Simulation summary

Formula; Space group; Case; measured; Functional; Remark; Result
AuSn8Sb; C222; (001) in-plane biaxial strain of -0.75%; -; PET-OMAD-S (machine-learned potential); -; volume 26.4 Å3/atom
RuCo2Si6; P-3m1; -; -; PBEsol; -; DOS within ~0.2 eV of E_F 0.348 states/eV per atom
Ba2BiTaO6; R-3; under biaxial strain of +2% in the (0001) plane, other dimensions fixed; -; LDA; -; "strain-induced change in total energy 13.02 meV per atom; average in-plane stress (tensile positive) 6.472 GPa"
beta-gallium(II) selenide; P6_3/mmc; (0001) in-plane biaxial strain of -1.5%; -; PBE+D3(BJ); -; softest optical mode frequency at q = 0 (negative if unstable) 18.95 1/cm
GaAlO3; R32; (0001) in-plane biaxial strain of -2%; GaAlO3 (alloy, R-3c): band gap = 6.45 eV (film, XPS energy-loss onset); PBE; -; calculated electronic band gap 4.41 eV
BaSnHf2O6; P4/mmm; at 10 GPa; -; r2SCAN; doubtful; hole effective mass m_h* harmonically averaged over directions 0.820 m_0
GeBi2Se2Te2; I-4m2; -; -; PET-MAD-S 1.6 (machine-learned potential); -; volume 31.3 Å3/atom
ordered PbSi0.5Ge1.5; P3m1; -; -; LDA; -; DOS within ~0.2 eV of E_F 0.147 states/eV per atom
ordered BaZr0.5Ti0.5O3; P4/mmm; uniaxial [001] strain of -1.6%; -; PET-OMAD-S (machine-learned potential); -; "strain-induced change in total energy 2.973 meV per atom; applied uniaxial stress (σ > 0 for tension) -4.454 GPa"
vanadium dichloride; C2/m; under +4.5% shear between [010] and [001]; -; PBE+D2; -; magnetic moment per atom 0.00 Bohr magnetons per atom
LaLuAl2O6; Pmma; Pmma-type order, 67% pairs of dissimilar atoms; -; SevenNet-0+D3(BJ) (machine-learned potential); -; volume 10.4 Å3/atom
BC8 silicon; -; -; -; LDA; -; energy difference ΔE relative to the diamond-type (A4) structure 120.3 meV per atom